First-principles data

Compound	Symmetry	System	observed	Theory	Remark	Result
Au3Co3CuIn3	P3m1, No. 156	-	-	v2-sregTM	-	density of states within about 0.2 eV of the Fermi level 0.626 states/eV per atom; spin polarisation near the Fermi level -34.59 %; largest spin moment on one atom 1.596 μB
h-BN	P63/mmc	-4.5% biaxial strain in the (0001) plane	-	GFN1-xTB (tight binding)	-	electron effective mass 0.69 electron masses
YPdTl	P-62m	-	volume 21.67 Å³/atom (diffraction)	DFT (r2SCAN)	-	volume 22.2 Å³ per atom
Hg8SSe7	P3m1, No. 156	-	-	PBE0	doubtful: the k-mesh, or the interpolation on it, may be too coarse	calculated smallest direct gap 0.365 eV
GaInN5Sc3	Imm2, No. 44	-4.5% isotropic strain within the (001) plane	-	MACE-MPA-0 (machine-learned potential)	-	energy relative to the unstrained cell 66.58 meV/atom; mean in-plane stress, positive in tension -21.96 GPa
SnSi5	P2/c	-	-	GFN1-xTB (tight binding)	-	lowest optical phonon at the zone centre (negative if imaginary) 65.15 cm⁻¹
Ag2MnO6Te	R3, No. 146	-	-	DFT (r2SCAN)	-	largest spin moment on one atom 2.852 μB; median energy of the optical transitions 4.766 eV
Fe3GeSn2	P6/mmm, No. 191	120° spin structure	-	DFT (PBEsol)	-	magnetic moment 0.00 μB per atom